Calculated properties

K4PbCS (R3m)
functional: HSE06@PBE
computed smallest direct gap: 1.783 eV

Zr3V3C (Fd-3m)
functional: GGA-PBE
cell parameter a: 12.23 Å

In3ScN4 (P3m1), on the lattice of In3AlN4
functional: GGA-PBEsol
hole effective mass mh* harmonically averaged over directions: 0.340 m_e
Voigt–Reuss–Hill shear modulus: 45.75 GPa
Hill-averaged Young's modulus: 126.7 GPa
C11: 256.4 GPa
C12: 161.3 GPa

HfAsI (P3m1)
functional: GW (G0W0 from PBE)
computed smallest direct gap: 2.341 eV

WMoS3Te (Imm2), -1.5% isotropic strain within the (010) plane
functional: MACE-MPA-0+D3(BJ) (machine-learned potential)
elastic strain energy: 7.259 meV atom⁻¹
⟨σ∥⟩ (tension positive): -4.074 GPa

PbGeC2 (P-4m2), +1% uniaxial strain along [110]
functional: PET-OMat-S (machine-learned potential)
elastic strain energy: 0.788 meV atom⁻¹
applied uniaxial stress (σ > 0 for tension): 1.618 GPa

Nb3Mo3C2N4 (P-3m1)
functional: r²SCAN+D3(BJ)-ATM
density of states N(E) averaged over approximately EF ± 0.4 eV: 0.433 states/eV per atom

ZrTiPb2 (Pmma)
functional: LDA
cell parameter a: 8.266 Å
unit cell dimension b: 4.108 Å
lattice parameter c: 5.031 Å
ρ: 10.76 g cm⁻³
mean nearest-neighbour distance: 2.914 Å
min. Ti–1NN distance: 2.914 Å

Cd2Ge2P3Cl3 (C2/m)
functional: PBE+D3(BJ)
average volume per atom: 20.9 A^3/atom

Ba3ZrHf2O9 (P-3m1)
functional: GGA-PBEsol
heat of formation: -3.46 eV/atom

GeTaVS6, sheet, on the lattice of SnTaVS6
functional: r²SCAN
computed band gap: 0.32 eV

BaMgC2O6 (R-3m), R32 phase prior to relaxation
functional: revPBE
computed smallest direct gap: 4.184 eV

Nb2TiVSi4 (Pmm2)
functional: MACE-MPA-0 (machine-learned potential)
remark: doubtful: it relaxed to a cell whose proportions differ from the given one's by over 8%
heat of formation: -0.36 eV/atom

Sr2TiNbO6 (P4/mmm), +3% isotropic strain within the (001) plane
functional: PET-OMat-S (machine-learned potential)
elastic strain energy: 24.00 meV atom⁻¹
⟨σ∥⟩ (tension positive): 9.316 GPa

W4S5Se3 (P3m1), -0.5% biaxial strain in the (0001) plane
functional: PET-MAD-S 1.6+D3(BJ) (machine-learned potential)
average volume per atom: 18.8 A^3/atom

VMnP2S6 (C2)
functional: r²SCAN+rVV10
computed band gap: 1.40 eV

TaWS2Se2, sheet
functional: MS2
remark: doubtful: it includes the strain energy of another functional's geometry
heat of formation: -0.81 eV/atom

ZnTe (zinc telluride) (F-43m), ε_[001] = +0.8%, uniaxial
functional: RPBE
elastic strain energy: 0.226 meV atom⁻¹
applied uniaxial stress (σ > 0 for tension): 0.310 GPa

Hf2Si2SO7 (Cm)
functional: GGA-PBEsol
CBM effective mass: 1.54 m_e

InSc3O6 (R3)
functional: GGA-PBEsol
ρ: 4.863 g cm⁻³
mean nearest-neighbour distance: 2.062 Å
cell parameter a: 5.352 Å
lattice parameter c: 14.27 Å
⟨d⟩ from the Sc site to its 6 NNs: 2.120 Å

GaTaC2 (P6_3mc)
functional: RPBE
CBM effective mass: 0.43 m_e

Cu2CoNi (Fm-3m), at 6 gigapascals
functional: GGA-PBEsol
total magnetic moment per atom: 0.48 μB per atom

orthorhombic ruthenium diboride, +2.4% isotropic strain within the (001) plane
functional: LDA
density of states N(E) averaged over approximately EF ± 0.2 eV: 0.218 states/eV per atom

NaNiW2O8 (P-3m1)
functional: PBE+U
maximum site-projected spin moment: 1.740 μ_B

Ge2SbGaTe5 (P3m1), +1.2% biaxial strain in the (0001) plane
functional: rev-vdW-DF2
average volume per atom: 28.7 A^3/atom

In2Sb2STe5, nanosheet, keeping the Bi2Sb2STe5 lattice
functional: optB88-vdW
computed smallest direct gap: 0.631 eV

BiScH6 (Fm-3m)
functional: SCAN
CBM effective mass: 1.24 m_e

Sn2CO6 (C2)
functional: GGA-PBEsol
⟨d⟩ from the Sn site to its 4 NNs: 1.992 Å

rutile-type zirconium oxide
functional: MS2
computed smallest direct gap: 4.002 eV
measured: ZrO2 (monoclinic, P21/c): smallest direct gap = 5.3 eV (electron energy loss spectroscopy)

Al3Fe (Pm-3m), -2.4% isotropic strain within the (110) plane
functional: GGA-PBE
remark: doubtful
ρ: 4.277 g cm⁻³
mean nearest-neighbour distance: 2.619 Å
min. Fe–1NN distance: 2.619 Å
distance from Fe to its farthest first-shell neighbor: 2.737 Å
ε⊥ (normal to the (110) plane): 1.983 %
measured: unstrained Al3Fe (monoclinic, C2/m): density = 3.95 g/cm³

TiSiO4 (titanium orthosilicate) (C2)
functional: RPBE
remark: doubtful
hole effective mass mh* harmonically averaged over directions: 1.711 m_e

Hg3S2Se (P3m1), on the lattice of Cd3S2Se
functional: GGA-PBEsol
mean nearest-neighbour distance: 2.541 Å
⟨d⟩ from the Hg site to its 4 NNs: 2.564 Å